DFT results

ordered In0.4Ga0.6P0.6As0.4 (R3m, rhombohedral), +0.5% (11-20) biaxial strain by r2SCAN → average volume per atom 23.6 Å3/atom
InGaP2 (P3m1) by HSE06@PBE → calculated band gap E_g 1.40 eV; vs observed: InGaP2 (phase not stated): band gap 1.8 eV
YAlO3 (Pnma), +2.4% uniaxial strain along [100], other dimensions held by PBEsol → softest optical mode frequency at q = 0 (negative if unstable) 125.2 cm⁻¹, average electronic part of the relative permittivity 4.149, isotropically averaged refractive index n(λ → ∞) 2.037; vs observed: unstrained YAlO3 (Pnma): refractive index 1.95 (single crystal, at 370 nm, Ce-activated); unstrained YAlO3 (orthorhombic distorted perovskite (Pbnm), Pnma): electronic permittivity 3.625 (single crystal, along b, 300 K, spectroscopic ellipsometry)
zinc selenide (P3m1, trigonal) by CHGNet 0.3.0+D3(BJ) (machine-learned potential) → average volume per atom 22.7 Å3/atom; vs observed: ZnSe (F-43m): volume 22.55 Å³/atom (diffraction)
CuY3S6 (P-1, triclinic) by MACE-MPA-0 (machine-learned potential) → average volume per atom 22.5 Å3/atom
Fe2Pt5Ni (I4/mmm, tetragonal), -3.6% biaxial strain parallel to (001), zero out-of-plane strain by PBEsol+DMFT → calculated band gap E_g 0.00 eV
In3P2Sb (P-4m2, tetragonal) by PBEsol → calculated band gap E_g 0.00 eV
TlTa3 (P4/mmm, tetragonal), at 1.5 gigapascals by HSE06 → average volume per atom 18.7 Å3/atom